First-principles data

hexagonal NiMg<sub>2</sub> (P6<sub>2</sub>22, no. 180) | PBE | mean atomic volume: 17.2 Å³/atom [measured: volume = 17.17 Å³/atom (diffraction)]
Co<sub>2</sub>Li<sub>11</sub>N<sub>7</sub> (P1, no. 1) | r2SCAN | mean atomic volume: 9.3 Å³/atom
FeLiPO<sub>5</sub> (C2/m, no. 12) | r2SCAN+U | mean atomic volume: 11.2 Å³/atom
Ac<sub>2</sub>AlScO<sub>6</sub> (Fm-3m, no. 225) | PBE | mean atomic volume: 12.8 Å³/atom
Ac2NiTcO6 (P21) | r2SCAN+U | mean atomic volume: 13.1 Å³/atom
Tl<sub>2</sub>RbI<sub>3</sub> (I4/mmm, no. 139) | HSEsol | mean atomic volume: 43.7 Å³/atom
Ni<sub>3</sub>BaO<sub>6</sub> (C2/m, no. 12) | r2SCAN | mean atomic volume: 13.0 Å³/atom
Ru<sub>2</sub>MgSb (I4/mmm, no. 139) | r2SCAN | mean atomic volume: 15.3 Å³/atom
Al<sub>2</sub>MgS<sub>4</sub> (I-4, no. 82) | PBE | mean atomic volume: 22.6 Å³/atom [measured: Al2MgS4 (Pnma): volume = 19.10 Å³/atom (diffraction)]
TlPtO3 (Fd-3m) | r2SCAN | mean atomic volume: 13.4 Å³/atom
ferroelectric NbLiO<sub>3</sub> (R3c, no. 161) | HSE06 | mean atomic volume: 10.5 Å³/atom [measured: volume = 10.62 Å³/atom (293 K, diffraction)]
PtC6Te2 (P-3m1) | r2SCAN+rVV10 | mean atomic volume: 16.5 Å³/atom
Ni2PdPt (I4/mmm) | PBE | mean atomic volume: 13.3 Å³/atom
ReSr<sub>2</sub>CsO<sub>6</sub> (P2<sub>1</sub>, no. 4) | r2SCAN | mean atomic volume: 15.7 Å³/atom
MnNiK<sub>2</sub>Cl<sub>6</sub> (P2<sub>1</sub>/c, no. 14) | r2SCAN+U | mean atomic volume: 23.5 Å³/atom
rock-salt PbSe (Fm-3m, no. 225) | r2SCAN+rVV10 | mean atomic volume: 28.9 Å³/atom [measured: volume = 28.71 Å³/atom (diffraction)]